formula & space group & case & method & remark & result & experiment \\
\hline
H$_2$CdGeO$_4$ & Pm, #6 & neutral cadmium-site vacancy, 32-atom cell, from the pure elements & vdW-DF-cx & doubtful: it includes the strain energy of another functional's geometry & defect formation energy 4.71 eV & - \\
Mo3CP2 & R32 & Ta substituting for Mo, 8.33% Ta & r2SCAN+SOC & - & density of states within about 0.4 eV of the Fermi level 0.389 states/eV per atom & - \\
Li2GaPTe & P4/mmm & (110) surface, 7.6 Å film & DFT (PBEsol) & doubtful & density of states within about 0.2 eV of the Fermi level 0.378 states/eV per atom & - \\
Al2Cu & P2/m & (001) surface, 13.1 Å film & DFT-LDA & - & density of states within about 0.2 eV of the Fermi level 0.373 states/eV per atom & - \\
TaN & P-62m & - & DFT (PBE) & - & lattice constant a 5.230 Å; lattice constant c 2.924 Å; density 14.02 g/cm³; mean distance to the nearest neighbour 2.094 Å; shortest distance between two atoms 2.053 Å & a = 5.185, c = 2.908 Å (ε, hexagonal, powder, Debye-Scherrer X-ray diffraction), density 13800 kg/m³, or 13.8 g/cm³ (ε, hexagonal) \\
SnCdF$_6$ & R$\bar{3}$, #148 & - & DFT (PBE) & - & lattice constant a 5.582 Å; lattice constant c 14.84 Å & a = 5.37, c = 14.47 Å (diffraction) \\
Zr$_2$CSn MAX phase & - & - & DFT (r2SCAN) & - & lattice constant a 3.379 Å; lattice constant c 14.63 Å & a = 3.36, c = 14.6 Å \\
GeSi$_8$C$_3$ & P3m1, #156 & boron at the carbon position (site 3 of 3), 1 in 9 & GFN1-xTB (tight binding) & - & density of states within about 0.4 eV of the Fermi level 0.158 states/eV per atom & - \\